According to HSE, trigonal CoNiSn2 [P-3m1] has a volume of 16.7 Å3/atom.

At the GFN1-xTB (tight binding) level, orthorhombic GeSi3 [Pmn21] shows a volume of 22.5 Å3/atom.

According to LDA, rhombohedral GeBiTe3 [R-3] (+4.5% [1-100] uniaxial strain) has a volume of 32.2 Å3/atom.

According to r²SCAN, orthorhombic Rb2K2Sr3CaSb4 [Fmm2] has a volume of 44.1 Å3/atom.

At the LDA level, cubic Ca3AlO [Pm-3m] shows a volume of 21.1 Å3/atom.

At the HSE level, orthorhombic La4CuIn3 [Pmm2] (-0.5% [010] uniaxial strain) shows a volume of 31.3 Å3/atom.

At the MS0 level, hexagonal SnNi3Ge2 [P6/mmm] shows a volume of 14.5 Å3/atom.

At the r²SCAN level, tetragonal In2AlGaTe4 [I-42m] shows a volume of 31.1 Å3/atom.

At the HISS level, TaFeRh2 [P4/mmm] (remark: doubtful: it relaxed to a cell whose proportions differ from the given one's by over 8%) shows a volume of 14.3 Å3/atom.

According to r²SCAN, Ag2CuSnS4 [Fmm2] has a volume of 22.1 Å3/atom.

According to r2SCAN+SOC, TiZn3Ga3 [R-3m] has a volume of 16.5 Å3/atom.

At the LDA level, ZrPtGe [F-43m] (at 6 GPa) shows a volume of 18.3 Å3/atom. Measurements on ZrPtGe (Pnma) at ambient pressure find a volume of 16.91 Å³/atom (295 K, diffraction).

At the HISS level, orthorhombic BaCaBeSb2 [Cmc21] ((100) in-plane biaxial strain of -0.8%) shows a volume of 29.6 Å3/atom.

At the GGA-PBEsol level, rhombohedral In3P2 [R-3m] shows a volume of 21.9 Å3/atom.

At the PET-OMAD-S (machine-learned potential) level, monoclinic Rb4Pt2S2TeSe [Cm] shows a volume of 28.6 Å3/atom.

At the LDA level, cubic HfGe [Fm-3m] shows a volume of 18.6 Å3/atom.

According to GGA-PBEsol, orthorhombic Lu3ScS3O4 [Amm2] has a volume of 15.1 Å3/atom.

At the rigid-ion Morse (force field) level, tetragonal MgO [P42/mnm] shows a volume of 12.6 Å3/atom. When MgO (Fm-3m) is measured, the volume is 9.35 Å³/atom (300 K, diffraction).

According to GGA-PBEsol, cubic CsVCl6 [F-43m] (remark: doubtful: two programs disagree under PBEsol) has a volume of 31.4 Å3/atom.

According to PET-OMat-S+D3(BJ) (machine-learned potential), monoclinic BaCO3 [P21/m] has a volume of 16.0 Å3/atom. When BaCO3 (Pnma) is measured, the volume is 15.19 Å³/atom (diffraction).

At the Stillinger-Weber (force field) level, orthorhombic CdZn7Se2Te6 [Pmm2] ((010) in-plane biaxial strain of -1.6%) shows a volume of 27.1 Å3/atom.

At the TM level, monoclinic V10InGa [C2/m] (remark: doubtful: the cell isn't fully relaxed) shows a volume of 13.9 Å3/atom.

According to GGA-PBEsol, SrInAlGe2 [P3m1] has a volume of 24.4 Å3/atom.

According to SevenNet-l3i5 (machine-learned potential), cubic Cs2LiTlCl6 [Fm-3m] has a volume of 29.9 Å3/atom.

At the PET-OMat-S (machine-learned potential) level, CsCl-type VFe shows a volume of 11.9 Å3/atom. In experiments on VFe (Pm-3m), the volume is 12.32 Å³/atom (diffraction).

At the r2SCAN+SOC level, HfZrTi2Si2 [Cm] shows a volume of 17.3 Å3/atom.

At the r²SCAN level, tetragonal Ti3Cu2 [I4/mmm] shows a volume of 14.7 Å3/atom.

According to optB86b-vdW, trigonal W4S5Se3 [P3m1] (at p = 1.5 GPa) has a volume of 18.4 Å3/atom.

According to GGA-PBEsol, HgInBr [F-43m] has a volume of 32.9 Å3/atom.

According to GGA-PBEsol, tetragonal Mn2FeGa [P4/mmm] has a volume of 11.6 Å3/atom.

At the rev-vdW-DF2 level, rhombohedral Ge4SSeTe2 [R3m] ((0001) in-plane biaxial strain of -0.5%) shows a volume of 25.4 Å3/atom.

According to PET-MAD-S 1.6 (machine-learned potential), Hg2Ge2P3Sb [C2] has a volume of 24.4 Å3/atom.